rhombohedral RbLuW2O8 [R-3] by DFT-HSE06 => E_form -2.52 eV per atom
trigonal Hf5Ge3O16 [P3_1] by DFT-HSE06 => calculated band-gap energy 5.66 eV
Na2MgGaF7 weberite by DFT-r2SCAN => V/N 12.1 Å3/atom
Li2Ba2Y3H12 [I4mm] by DFT-r2SCAN => ρ 4.06 g/cm³, decomposition energy ΔE_d (compound minus competing phases) 46 meV per atom, cohesive energy (E_coh) 3.17 eV per atom, N(E_F) 0.09 per eV per atom
rhombohedral La2Mg2Pd9Al6 [R-3m] by DFT-PBE => decomposition energy ΔE_d (compound minus competing phases) 37 meV per atom
orthorhombic CsKPtAs2 [Cmcm] by DFT-r2SCAN => V/N 30.6 Å3/atom
RuTcBr2Cl4 [C2/m] by r2SCAN+rVV10 => total magnetic moment per atom 0.00 μ_B/atom
VCr2Si6 [I4/mmm] by DFT-PBE => ρ 4.89 g/cm³, decomposition energy ΔE_d (compound minus competing phases) 25 meV per atom, cohesive energy (E_coh) 4.93 eV per atom, N(E_F) 0.32 per eV per atom
monoclinic SeO2Cl2 [P2_1/c] by r2SCAN+D4 => V/N 21.1 Å3/atom
tetragonal CaMgCo2H6 [P4/mmm] by DFT-r2SCAN => E_form -0.35 eV per atom
monoclinic SrCuSbOSe2 [P2_1/m] by r2SCAN+rVV10 => E_form -1.33 eV per atom
hexagonal WCoB [P-62m], NM calculation by DFT-r2SCAN => V/N 10.2 Å3/atom [lab value: WCoB (Pnma): volume 10.20 Å³/atom (diffraction)]